First-principles data

When Cr$_2$O$_3$ (R$\bar{3}$c, #167) is calculated with PBEsol, the mean atomic volume is 9.3 Å3/atom. When it is measured, the volume is 9.65 Å³/atom (diffraction).